Simulation summary

r²SCAN run on ilmenite-type ZnTiO₃, (0001) surface, 13.8 Å thick film finished: IP = 6.7 eV
PBEsol run on hexagonal TiMoN₂ (P6̄m2, no. 187), Sb incorporated on the Mo sublattice, 11.1% Sb doping finished: lattice parameter a = 2.861 Å, cell parameter along the c axis = 5.531 Å, average distance from the dopant site to its 6 nearest neighbors = 2.277 Å, relative variation of the volume per atom = 1.752 %
PET-OMat-S (machine-learned potential) run on rock salt TaC (Fm3̄m, no. 225), neutral C vacancy, C-rich limit, 32-atom supercell finished: formation energy = 0.3 eV
r²SCAN run on Ni3In2Bi2 (C2/m), (110) surface, 7.9 Å film (remark: doubtful: it includes the strain energy of another functional's geometry) finished: specific surface energy = 0.9 J/m²
LDA run on WTiTe₄, sheet finished: computed electronic band gap = 0.0 eV
PBEsol run on RuPtO4 (Cmmm), neutral O vacancy (next to 1 Pt and 2 Ru), 24-atom cell, from the pure elements finished: formation energy = 2.9 eV
PBE0@PBE run on orthorhombic Al₃P₂As (Imm2, no. 44) finished: computed E_g (direct) = 2.915 eV
PBE run on hexagonal Pt₂Si₃ (P6₃/mmc, no. 194), neutral Pt interstitial, 30 atoms/cell finished: density of states N(E) averaged over approximately E_F ± 0.4 eV = 0.257 states/eV per atom
vdW-DF-cx run on CrTiHfN3 (Imm2), (010) surface, 8.6 Å film finished: total magnetic moment per atom = 0.4 μB per atom
HSE06@PBE run on monoclinic Ga₂S₃ (Cc, no. 9), (010) surface, 6.6 Å thick film finished: computed E_g (direct) = 3.057 eV [experimental value: bulk Ga2S3 (Cc): band gap = 2.8 eV]
PBE0@PBE run on orthorhombic Zn₃SO₂ (Cmc2₁, no. 36), (110) surface, 10.4 Å thick film finished: IP = 7.9 eV
PBEsol run on HfZr2GeO8 (P2/m) finished: average nearest-neighbor distance around Zr (CN = 6) = 2.087 Å
AM05 run on orthorhombic Ta₂O₅ (Pmmn, no. 59) (remark: doubtful: it includes the strain energy of another functional's geometry) finished: formation energy = -2.9 eV/atom [experimental value: Ta2O5 (β, orthorhombic): formation enthalpy = -2045.3 kJ/mol]
PET-OMat-S (machine-learned potential) run on rhombohedral NaBiSSe (R3m, no. 160) finished: bulk modulus K = 38 GPa
LDA run on orthorhombic Ir₅Co₃Al₈ (Amm2, no. 38), Pd incorporated on the Ir sublattice (site 2 of 5), 10% Pd doping finished: density of states N(E) averaged over approximately E_F ± 0.4 eV = 0.332 states/eV per atom, spin polarisation of the electronic states near the Fermi level = 0.65 %, net spin magnetization integrated over the cell = 0.136 μB, largest atomic spin magnetic moment = 0.034 μB
rev-vdW-DF2 run on α-GeSe, sheet, number of layers: 4 (remark: doubtful) finished: cleavage energy E_cl = 0.5 J/m²
PET-OMAD-S (machine-learned potential) run on Ta4WC5 (I4/m), (100) surface, 7.1 Å film finished: specific surface energy = 2.2 J/m²
MACE-MPA-0 (machine-learned potential) run on M'-YTaO4 (P2/c) finished: formation energy = -3.4 eV/atom [experimental value: formation enthalpy = -2067 kJ/mol (M' monoclinic, powder, 298 K, oxide melt solution calorimetry with literature oxide enthalpies)]
PBE run on orthorhombic PbTiO₃ (Cmm2, no. 35), Cl incorporated on the O sublattice (2-fold site), doped at 1 in 24, biaxially strained by -2.4% in the (110) plane finished: lattice parameter a = 5.298 Å, cell parameter along the b axis = 5.632 Å, cell parameter along the c axis = 4.637 Å, average distance from the dopant site to its 2 nearest neighbors = 2.366 Å, relative variation of the volume per atom = 2.377 %
r²SCAN run on D03 Mn₃Si finished: density of states N(E) averaged over approximately E_F ± 0.2 eV = 0.843 states/eV per atom, mean Fermi speed = 2.194 10⁵ m/s, spin polarisation of the electronic states near the Fermi level = 27.65 %, largest atomic spin magnetic moment = 2.858 μB [experimental value: ordered moment = 1.72 μB (D0_3, for Mn, 4.2 K, C site)]
PBE+D3(BJ) run on 4H-NbSe₂ (P6̄m2, no. 187), sheet, number of layers: 4 finished: cleavage energy E_cl = 0.7 J/m²
HSE06 run on B2Al3P4As (R3m), Ge substituting for P (site 2 of 4), 1 in 16 (remark: doubtful) finished: net spin magnetization integrated over the cell = 0.000 μB, largest atomic spin magnetic moment = 0.000 μB
PBE run on trigonal HgZn₃S₃Se (P3m1, no. 156), Au incorporated on the Hg sublattice, sublattice concentration 1/4 finished: lattice parameter a = 3.927 Å, cell parameter along the c axis = 13.27 Å, average distance from the dopant site to its 4 nearest neighbors = 2.551 Å, relative variation of the volume per atom = -1.352 %
MACE-MPA-0 (machine-learned potential) run on rhombohedral NiRu (R3̄m, no. 166), (112̄0) surface, 6.6 Å thick film finished: specific surface energy = 2.5 J/m²
LDA run on monoclinic TaHfSe₄ (P2/m, no. 10), sheet, number of layers: 2 finished: E_vac − E_F = 5.1 eV
r²SCAN run on HfZrTi2Si4 (Pm), As substituting for Si (site 3 of 4), 25% As finished: density of states N(E) averaged over approximately E_F ± 0.4 eV = 0.442 states/eV per atom
optB88-vdW run on rhombohedral Sb (R-3m) (remark: doubtful) finished: density of states N(E) averaged over approximately E_F ± 0.2 eV = 0.057 states/eV per atom
PBE run on cubic TiNbCo₄ (F4̄3m, no. 216), Au incorporated on the Co sublattice, sublattice concentration 1/16 finished: density of states N(E) averaged over approximately E_F ± 0.4 eV = 1.328 states/eV per atom
PBE run on rhombohedral Cu₅Zn₂ (R3̄m, no. 166), Mn incorporated on the Zn sublattice, 25% Mn doping finished: lattice parameter a = 2.616 Å, cell parameter along the c axis = 44.33 Å, average distance from the dopant site to its 12 nearest neighbors = 2.611 Å, relative variation of the volume per atom = -0.646 %
PBEsol run on LuH2 (I4/mmm), Y substituting for Lu, under -2% of biaxial strain in the (001) plane, 1 in 8 finished: density of states N(E) averaged over approximately E_F ± 0.4 eV = 0.195 states/eV per atom
r²SCAN run on InCl (Cmcm), (001) surface, 6.8 Å film finished: IP = 5.4 eV
PBEsol run on Cr4S3OBr4, sheet (remark: doubtful) finished: IP = 5.6 eV